compound	symmetry	system	experimental value	method	remark	result
Ni$_5$Fe$_3$	Cmmm, No. 65	Cu at the Fe position (next to 4 Fe and 8 Ni), 1/12 substitution	-	r2SCAN+rVV10	-	electronic density of states near the Fermi level (within about 0.4 eV) 0.642 states/eV per atom; spin polarisation in the vicinity of the Fermi level -57.87 %; total spin moment per cell 47.17 Bohr magnetons; largest atomic spin magnetic moment 3.157 Bohr magnetons
SrCa2Cu9	C2/m	Fe substituting for Cu (site 2 of 3), 1 in 27	-	r2SCAN meta-GGA	-	electronic density of states near the Fermi level (within about 0.4 eV) 0.443 states/eV per atom; spin polarisation in the vicinity of the Fermi level -6.89 %; total spin moment per cell 2.8 Bohr magnetons; largest atomic spin magnetic moment 3.010 Bohr magnetons
ZnAuY$_2$	P4/mmm, No. 123	-	-	HSE06 hybrid DFT	-	electronic density of states near the Fermi level (within about 0.4 eV) 0.499 states/eV per atom
NiIrBaSi$_2$	I-4m2, No. 119	-	-	HISS	-	electronic density of states near the Fermi level (within about 0.4 eV) 0.350 states/eV per atom
NiTi$_2$	Fd-3m, No. 227	Sn at the Ni position, 1/8 substitution	-	HSE06 hybrid DFT	-	electronic density of states near the Fermi level (within about 0.4 eV) 0.572 states/eV per atom
Pd$_3$Mo	I4/mmm, No. 139	neutral Mo-site vacancy, 36 atoms per supercell	-	r2SCAN meta-GGA	-	electronic density of states near the Fermi level (within about 0.4 eV) 0.736 states/eV per atom
Al$_3$Mo$_5$	I4/mcm, No. 140	-	-	optB88-vdW	-	electronic density of states near the Fermi level (within about 0.4 eV) 0.623 states/eV per atom
Ru3CoAl4	P4/mmm	Ni substituting for Co, 1 in 4	-	r2SCAN-L	-	electronic density of states near the Fermi level (within about 0.4 eV) 0.679 states/eV per atom
CrW$_2$TaN$_4$	P1, No. 1	-	-	r2SCAN meta-GGA	-	electronic density of states near the Fermi level (within about 0.4 eV) 0.336 states/eV per atom; largest atomic spin magnetic moment 2.619 Bohr magnetons
Co2Ru4Ni6Cu3	C2/m	-	-	GGA-PBEsol	-	electronic density of states near the Fermi level (within about 0.4 eV) 1.202 states/eV per atom; spin polarisation in the vicinity of the Fermi level -12.74 %; largest atomic spin magnetic moment 0.962 Bohr magnetons; Co$_2$Ni$_2$Cu–Ru$_2$Ni$_2$Cu mixing energy (P-3m1 endmembers as reference) 11.38 meV atom⁻¹
Fe3Ge	Pm-3m	-	ordered moment 2.2 μB (for Fe, by magnetisation measurements)	rev-vdW-DF2	-	electronic density of states near the Fermi level (within about 0.4 eV) 0.942 states/eV per atom; spin polarisation in the vicinity of the Fermi level -53.37 %; largest atomic spin magnetic moment 2.093 Bohr magnetons
NiPt$_3$Co$_2$	P-3, No. 147	neutral Ni-site vacancy, 36 atoms per supercell	-	HSEsol	doubtful: the cells may be in different spin or electronic states, so their differences needn't come from the stated change	electronic density of states near the Fermi level (within about 0.4 eV) 0.337 states/eV per atom; spin polarisation in the vicinity of the Fermi level -14.45 %; total spin moment per cell 36.7 Bohr magnetons; largest atomic spin magnetic moment 2.381 Bohr magnetons
Ge$_3$Bi$_2$Te$_6$	Cm, No. 8	-	-	DFT-LDA	-	electronic density of states near the Fermi level (within about 0.4 eV) 0.266 states/eV per atom
In4N2AsSb	Pmm2	neutral As vacancy, 32-atom cell	-	HSE06 hybrid DFT	-	electronic density of states near the Fermi level (within about 0.4 eV) 0.108 states/eV per atom
Pt$_9$TaY$_2$	P4/mmm, No. 123	-	-	r2SCAN+SOC	-	electronic density of states near the Fermi level (within about 0.4 eV) 0.377 states/eV per atom
Al$_4$Ga$_4$N$_5$As$_3$	Cm, No. 8	neutral Ga-on-As antisite defect (next to 4 Ga), 32 atoms per supercell	-	HSE03	-	electronic density of states near the Fermi level (within about 0.4 eV) 0.083 states/eV per atom